| Formula | Symmetry | Case | Theory | Result | experimental value |
|---|---|---|---|---|---|
| AgBSi4N4 | P-43m, no. 215 | - | DFT-HSE06 | calculated band gap 1.64 eV | - |
| BaZnO2 | P3121 | -1% uniaxial strain along [0001] | rigid-ion Morse (force field) | volume 17.0 Å³/atom | unstrained BaZnO2 (P3121): volume 16.84 Å³/atom (diffraction) |
| scotlandite (lead sulfite) | - | - | LAK | volume 15.0 Å³/atom | volume 14.77 Å³/atom (diffraction) |
| V2NbGa2 | P4/mbm, no. 127 | uniaxial strain ε = -0.8% along [110] | DFT-HSE06 | calculated band gap 0.00 eV | - |
| Mn3Pd7 | C2/m | no spin | DFT-PBEsol | density of states within about 0.4 eV of the Fermi level 1.670 states/eV per atom | - |
| PbSnBeSe3 | P2_1/m, no. 11 | - | SevenNet-0 (machine-learned potential) | shear modulus (Hill average) 14.55 GPa; Young's modulus (Hill average) 37.07 GPa; Poisson's ratio (Hill average) 0.274; longitudinal speed of sound in a polycrystal 2.852 km/s; transverse speed of sound in a polycrystal 1.592 km/s; elastic Debye temperature 174.7 K | - |
| Bi2Si3O9 | P6_3/m, no. 176 | - | TPSS | hole mass (harmonic mean over directions) 2.037 m_e | - |
| 15R-zinc sulphide | - | strained +2.25% in shear between [1-100] and [11-20] | M05 | calculated smallest direct gap 4.318 eV | unstrained ZnS (β, F-43m): band gap 3.6 eV (0 K) |